DFT results

At the rSCAN level, Ir2PtNiSi4 (#6) shows a density of states within about 0.2 eV of the Fermi level of 0.224 states/eV per atom.

According to DFT (PBEsol), Ga4BiAs2Sb (#25) (remark: doubtful) has a density of states within about 0.2 eV of the Fermi level of 0.031 states/eV per atom.

At the DFT-LDA level, FeNiGe2O6 (R-3) (remark: not the ground state) shows a density of states within about 0.2 eV of the Fermi level of 1.047 states/eV per atom, a spin polarisation near the Fermi level of -18.13 % and a largest spin moment on one atom of 3.389 μB.

At the DFT (PBEsol) level, rock-salt zirconium carbide shows a density of states within about 0.2 eV of the Fermi level of 0.153 states/eV per atom, a mean Fermi velocity of 5.575 10⁵ m/s, a shear modulus (Hill average) of 169.9 GPa, a Young's modulus (Hill average) of 411.3 GPa, an elastic constant C11 of 497.7 GPa and an elastic constant C12 of 106.1 GPa. Experiment gives it a shear modulus of 162 GPa, a Young's modulus of 402 GPa (nanoindentation), a C11 of 472 GPa (cubic, single crystal, 298 K) and a C12 of 100 GPa (roughly, at room temperature, from phonon dispersion curves).

At the rev-vdW-DF2 level, HfNbO4 (#115) (+1% biaxial strain in the (001) plane) (remark: doubtful: the average over energy may be far from the value at the Fermi level itself, and can even change the other way) shows a density of states within about 0.2 eV of the Fermi level of 0.651 states/eV per atom.

According to r2SCAN meta-GGA, MnZn (Pm-3m) has a density of states within about 0.2 eV of the Fermi level of 0.474 states/eV per atom, a mean Fermi velocity of 6.367 10⁵ m/s, a spin polarisation near the Fermi level of -39.49 % and a largest spin moment on one atom of 3.770 μB. In the lab, Mn0.50Zn0.50 (alloy, β1, CsCl type, Pm-3m) shows an ordered moment of 3.4 μB (for Mn, canted, total Mn moment, neutron diffraction).

At the LAK level, ordered Na0.5Li0.5MnTe2 (#6) shows a density of states within about 0.2 eV of the Fermi level of 0.269 states/eV per atom, a spin polarisation near the Fermi level of 97.10 % and a largest spin moment on one atom of 4.309 μB.

According to DFT (PBEsol), MnVAsP (#156) (at 4.5 GPa) has a density of states within about 0.2 eV of the Fermi level of 0.692 states/eV per atom, a mean Fermi velocity of 2.309 10⁵ m/s, a spin polarisation near the Fermi level of 7.84 % and a largest spin moment on one atom of 1.646 μB.

At the DFT-LDA level, Pb2ZrNbO6 (#123) (at 12 GPa) shows a density of states within about 0.2 eV of the Fermi level of 0.417 states/eV per atom.

According to DFT (PBE), TiMoN2 (#164) has a density of states within about 0.2 eV of the Fermi level of 0.296 states/eV per atom and a mean Fermi velocity of 3.586 10⁵ m/s.

At the DFT-LDA level, Be2YNbSi2 (#164) (+2% biaxial strain in the (0001) plane) shows a density of states within about 0.2 eV of the Fermi level of 0.219 states/eV per atom.

At the DFT (PBEsol) level, rock-salt tin arsenide (remark: doubtful) shows a density of states within about 0.2 eV of the Fermi level of 0.333 states/eV per atom.

At the DFT (PBEsol) level, Hg3Sb (#47) (at 8 GPa) shows a density of states within about 0.2 eV of the Fermi level of 0.427 states/eV per atom and a mean Fermi velocity of 9.578 10⁵ m/s.

According to RPBE, MoCo3Ge4 (#146) has a density of states within about 0.2 eV of the Fermi level of 0.806 states/eV per atom, a spin polarisation near the Fermi level of -15.40 % and a largest spin moment on one atom of 0.321 μB.

According to WC, Hf4PtMg (#12) has a density of states within about 0.2 eV of the Fermi level of 0.657 states/eV per atom.

At the r²SCAN+rVV10 level, full-Heusler MnRh2Sn shows a density of states within about 0.2 eV of the Fermi level of 0.293 states/eV per atom, a mean Fermi velocity of 6.225 10⁵ m/s, a spin polarisation near the Fermi level of 58.91 % and a largest spin moment on one atom of 3.996 μB.

According to DFT-LDA, W2C (P-31m) (+2.4% biaxial strain in the (10-10) plane) has a density of states within about 0.2 eV of the Fermi level of 0.617 states/eV per atom.

According to PW91, Ca2CuSbO4 (#123) has a density of states within about 0.2 eV of the Fermi level of 0.221 states/eV per atom.

At the r2SCAN meta-GGA level, CuBe2As2 (P-3m1) shows a density of states within about 0.2 eV of the Fermi level of 0.266 states/eV per atom.

According to PBE+D3(BJ), TiMoS3Se (P3m1) (-1% uniaxial strain along [11-20]) has a density of states within about 0.2 eV of the Fermi level of 0.196 states/eV per atom.

At the DFT (PBEsol) level, HfZrTiN3 (Imm2) (+1.5% biaxial strain in the (001) plane, other dimensions held) shows a density of states within about 0.2 eV of the Fermi level of 0.392 states/eV per atom, an energy relative to the unstrained cell of 9.520 meV/atom and a mean in-plane stress, positive in tension of 9.303 GPa.

At the DFT (PBEsol) level, RuB4 (ruthenium tetraboride) (#58) (-1.2% uniaxial strain along [100]) shows a density of states within about 0.2 eV of the Fermi level of 0.219 states/eV per atom.

According to DFT (PBE), Co2NiSi6 (I4/mmm) has a density of states within about 0.2 eV of the Fermi level of 0.240 states/eV per atom.

According to vdW-DF, ScBN2 (P-6m2) (on the lattice of AlBN2) (remark: doubtful) has a density of states within about 0.2 eV of the Fermi level of 0.131 states/eV per atom.